Computed values

Q: What does PBE0-1/3 give for KBr2 (C2/m) (+4.5% biaxial strain in the (100) plane)?
A: The computed minimum direct band gap is 4.840 eV, the elastic strain energy is 6.741 meV per atom and the mean in-plane normal stress in the tension-positive convention is 0.565 GPa.

Task: estimate the DFT-HSE06 result for Al₃BP₃As (#25) ((001) plane strained biaxially by +1.5%).
Answer: computed minimum direct band gap 1.516 eV

Q: What does DFT-HSE06 give for rock salt lead selenide (#225) ([001], [110] shear strain component = +5.4%)?
A: The computed minimum direct band gap is 0.737 eV, the elastic strain energy is 5.083 meV per atom and the shear stress component is 1.026 GPa.
As measured, unstrained PbSe (rocksalt, Fm-3m) has a smallest direct gap of 0.29 eV (300 K).

Task: estimate the DFT-r2SCAN result for α-silver gallium oxide (#166) (ε_[11̄00] = +3%, uniaxial).
Answer: computed minimum direct band gap 2.231 eV
As measured, unstrained AgGaO2 (β, cristobalite structure, Pna21) has a band gap of 2.18 eV.

Task: estimate the DFT-HSE06 result for MgHgTe₂ (#122) (P = 3 GPa).
Answer: computed minimum direct band gap 1.840 eV

Q: What does DFT-HSE06 give for Cs₂GeP₂ (#72) ((100) plane strained biaxially by -3.6%)?
A: The computed minimum direct band gap is 2.404 eV, the elastic strain energy is 15.81 meV per atom and the mean in-plane normal stress in the tension-positive convention is -2.079 GPa.

Q: What does HISS+SOC give for Na₂LiAlI₄ (#139)?
A: The computed minimum direct band gap is 1.814 eV, the directionally averaged hole effective mass (harmonic mean) is 0.215 m_e, the isotropic shear modulus μ (Hill approximation) is 9.15 GPa, the Young's modulus (Voigt–Reuss–Hill average) is 23.34 GPa, the C11 is 35.22 GPa and the C12 is 6.30 GPa.

Task: estimate the DFT-HSE06 result for orthorhombic copper zinc silicon sulfide ((001) plane strained biaxially by -0.75%).
Answer: computed minimum direct band gap 2.736 eV
Experiment gives unstrained Cu2ZnSiS4 (wurtz-stannite, Pmn21) a smallest direct gap of 3.39 eV (single crystal, E perpendicular to c, extrapolated to 0 K, piezoreflectance).

Task: estimate the HISS result for In5AlP6 (P3m1) (on the lattice of In5AlAs6).
Answer: computed minimum direct band gap 1.558 eV

Task: estimate the vdW-DF3-opt2 result for Y₂ScInN₄ (#47).
Answer: computed minimum direct band gap 0.627 eV

Task: estimate the DFT-r2SCAN result for In3AlN4 (P-43m).
Answer: computed minimum direct band gap 0.897 eV

Task: estimate the DFT-HSE06 result for SnMoS₂Se₂ (#187).
Answer: computed minimum direct band gap 1.440 eV and directionally averaged hole effective mass (harmonic mean) 0.956 m_e

Task: estimate the DFT-HSE06 result for Y₃O₄I (#123).
Answer: computed minimum direct band gap 2.964 eV and directionally averaged hole effective mass (harmonic mean) 1.116 m_e

Q: What does evGW@r2SCAN give for wurtzite LaN (P63mc)?
A: The computed minimum direct band gap is 2.960 eV.

Task: estimate the CAM-B3LYP result for HgZn₄SSe₄ (#160) ((101̄0) plane strained biaxially by -1%).
Answer: computed minimum direct band gap 3.666 eV, elastic strain energy 1.752 meV per atom and mean in-plane normal stress in the tension-positive convention -1.190 GPa

Q: What does DFT-PBEsol give for LiAgS (#216)?
A: The computed minimum direct band gap is 0.276 eV.

Q: What does r2SCAN+SOC give for InTiF5 (Imm2)?
A: The computed minimum direct band gap is 2.155 eV.

Task: estimate the DFT-HSE06 result for AuGaSnS₄ (#82).
Answer: computed minimum direct band gap 1.878 eV and directionally averaged hole effective mass (harmonic mean) 0.444 m_e

Task: estimate the DFT-HSE06 result for BaAg2Cl8 (I422).
Answer: computed minimum direct band gap 1.751 eV

Q: What does DD-RSH-CAM give for scheelite-type scandium vanadate (#88) ((110) in-plane biaxial strain of +2%, no out-of-plane cell relaxation)?
A: The computed minimum direct band gap is 5.022 eV.
Measurements on unstrained ScVO4 (I41/amd) find an optical gap of 3.49 eV (77 K, lowest band of the luminescence excitation spectrum).

Q: What does DFT-HSE06 give for BeCd2O3 (Imm2) (-0.8% biaxial strain in the (001) plane)?
A: The computed minimum direct band gap is 1.947 eV, the elastic strain energy is 0.588 meV per atom and the mean in-plane normal stress in the tension-positive convention is -0.966 GPa.

Q: What does DFT-HSE06 give for Zn₆Te₅O (#6)?
A: The computed minimum direct band gap is 0.399 eV and the directionally averaged hole effective mass (harmonic mean) is 0.237 m_e.

Task: estimate the GW (G₀W₀@r2SCAN) result for CaZnOTe (#186) (same cell size and shape as SrZnOTe).
Answer: computed minimum direct band gap 2.813 eV

Q: What does r2SCAN+D3(BJ) give for titanium disulfide (TiS₂) (#186) ((0001) in-plane biaxial strain of +2.4%, no out-of-plane cell relaxation)?
A: The computed minimum direct band gap is 0.687 eV.

Task: estimate the DFT-r2SCAN result for Al₃PSb₂ (#156).
Answer: computed minimum direct band gap 0.463 eV

Q: What does DFT-HSE06 give for TiO2 (Pna21) (+2% uniaxial strain along [010])?
A: The computed minimum direct band gap is 4.931 eV.
In the lab, unstrained TiO2 (anatase, I41/amd) shows a smallest direct gap of 3.5 eV.

Q: What does HISS give for CdMg₂S₂Se (#160) (P = 8 GPa)?
A: The computed minimum direct band gap is 3.315 eV.

Q: What does MGGAC give for Ba₂LaNbO₆ (#87) (ε_[100] = -1.6%, uniaxial)?
A: The computed minimum direct band gap is 3.899 eV.

Q: What does HISS+SOC give for Pb₄SSe₂Te (#160)?
A: The computed minimum direct band gap is 0.346 eV.

Q: What does GFN1-xTB (tight binding) give for WMoSe₄ (#8) (P = 2 GPa) (remark: doubtful: it relaxed to a cell whose proportions differ from the given one's by over 8%)?
A: The computed minimum direct band gap is 1.377 eV.
Measurements on WMoSe4 (alloy, P63/mmc) at ambient pressure find a smallest direct gap of 1.6 eV (80 K, reflectance).

Task: estimate the DFT-HSE06 result for Al₆BAs₇ (#160).
Answer: computed minimum direct band gap 1.032 eV and directionally averaged hole effective mass (harmonic mean) 0.251 m_e

Task: estimate the DFT-HSE06 result for wurtzite zinc telluride (#186) ((112̄0) plane strained biaxially by +1%).
Answer: computed minimum direct band gap 2.050 eV, elastic strain energy 1.637 meV per atom and mean in-plane normal stress in the tension-positive convention 0.906 GPa
When ZnTe (P63mc) is measured, the band gap is 2.3 eV (nanostructure, micro-photoluminescence of single nanowires at room temperature).